Computed values

Crystal & Space group & Case & measured & Theory & Mean atomic volume [Å³ per atom] \\
\hline
KGaS$_{2}$ (potassium gallium sulfide) & C2/c & - & - & PET-OMAD-S (machine-learned potential) & 26 \\
TiMnRhSn intermetallic & F$\bar{4}$3m & - & - & r²SCAN & 15 \\
TaAl intermetallic & P$\bar{6}$m2 & - & - & GGA-PBEsol & 17 \\
ZrTa2Al4 & I4/mmm & - & - & GGA-PBEsol & 17 \\
IrPt$_{7}$ intermetallic & Fm$\bar{3}$m & - & - & PET-MAD-S 1.6 (machine-learned potential) & 15 \\
PdCu4Sb & F-43m & at 8 GPa & - & HSE & 13 \\
Ir & I4/mmm & - & Ir (Fm-3m): volume 14.15 Å³/atom (diffraction) & GFN1-xTB (tight binding) & 16 \\
NbNi2 & Fd-3m & - & - & PET-OMat-S (machine-learned potential) & 13 \\